RhB2 (Pmmn) was studied in rMS-RPBEl, where its average volume per atom equals 9 A^3/atom.
Ga2Ni2MgLa (C2/m) was studied in PET-OMat-S (machine-learned potential), where its average volume per atom equals 18 A^3/atom.
TaNaLi2S4 (P-42m) (+4.5% biaxial strain in the (001) plane) was studied in PBEsol, where its average volume per atom equals 34 A^3/atom.
Within PBEsol, Mg3CdO4 (P3m1) is found to have an average volume per atom of 13 A^3/atom.
Ba2OPo (P4/nmm) was studied in PBEsol, where its average volume per atom equals 32 A^3/atom.
Within PET-MAD-S 1.6 (machine-learned potential), Cu2In2SSe3 (C2) is found to have an average volume per atom of 24 A^3/atom.
Within SCAN+rVV10, Sc3InN4 (Pmmm) (-2.4% biaxial strain in the (010) plane) is found to have an average volume per atom of 11 A^3/atom.
Within PET-OMat-S (machine-learned potential), AlCd2AgO4 (I-42m) is found to have an average volume per atom of 15 A^3/atom.
Within PBEsol, zinc blende aluminum monophosphide (-1.6% biaxial strain in the (111) plane) is found to have an average volume per atom of 20 A^3/atom.
Within PBEsol, ZnNi4La (Cmmm) is found to have an average volume per atom of 14 A^3/atom.
Within WC, KGaSn (P63/mmc) is found to have an average volume per atom of 33 A^3/atom.
Within r2SCAN, Sn2Ir2LaCa (P4mm) is found to have an average volume per atom of 24 A^3/atom.
IrNaS2 (R3m) was studied in PET-MAD-S 1.6 (machine-learned potential), where its average volume per atom equals 18 A^3/atom.
Experimentally, NbRu (P4/mmm) has a volume of 15.21 Å³/atom (diffraction). NbRu (P4/nmm) was studied in LAK, where its average volume per atom equals 17 A^3/atom.
Within HSE06, BaCs2Cl4 (I4/mmm) is found to have an average volume per atom of 45 A^3/atom.
Experiment gives unstrained Al4C3 (R-3m) a volume of 11.42 Å³/atom (diffraction). rhombohedral tetraaluminium tricarbide (R-3m) (-1.2% uniaxial strain along [11-20]) was studied in r2SCAN, where its average volume per atom equals 11 A^3/atom.
Within GAM, Ga2SiS (I-42d) is found to have an average volume per atom of 23 A^3/atom.
Within PBEsol, Sn2AlYMg (P3m1) is found to have an average volume per atom of 26 A^3/atom.
VTi2Si3 (Amm2) (at 8 GPa) was studied in PET-OMat-S (machine-learned potential), where its average volume per atom equals 13 A^3/atom.
SnAg2In2Sb (P4mm) was studied in MACE-MPA-0 (machine-learned potential), where its average volume per atom equals 25 A^3/atom.
PbGe3Si (Imm2) (-1.5% uniaxial strain along [010]) was studied in HSE06, where its average volume per atom equals 25 A^3/atom.
Cs2K2ZnBi2 (R-3m) was studied in LDA, where its average volume per atom equals 44 A^3/atom.
ordered SnS0.5Se0.25Te0.25 (I-4m2) (at 1.5 GPa) was studied in r²SCAN+rVV10, where its average volume per atom equals 26 A^3/atom.
Measurements on WO2 (P21/c) find a volume of 11.09 Å³/atom (diffraction). Within r²SCAN+D3(BJ), rutile tungsten(IV) oxide (P42/mnm) is found to have an average volume per atom of 11 A^3/atom.
Within MACE-MPA-0 (machine-learned potential), Mn4Al3Si (P4/mmm) (+1.5% biaxial strain in the (001) plane) is found to have an average volume per atom of 13 A^3/atom.
W5NbRh2 (P-4m2) was studied in PBEsol, where its average volume per atom equals 15 A^3/atom.
Within r2SCAN, Ni8Al3B (P422) is found to have an average volume per atom of 11 A^3/atom.
ordered In0.5Al0.25Ga0.25S (P1) was studied in r2SCAN, where its average volume per atom equals 25 A^3/atom.
ordered In0.25Ga0.5Al0.25As (Amm2) was studied in LDA, where its average volume per atom equals 24 A^3/atom.
Within LDA, SbGa3P4 (P3m1) is found to have an average volume per atom of 22 A^3/atom.
Ag2MgSiS4 (I-4) was studied in PET-OMat-S (machine-learned potential), where its average volume per atom equals 22 A^3/atom.
Within PBEsol, BaSrAg2Te2F2 (P4mm) is found to have an average volume per atom of 23 A^3/atom.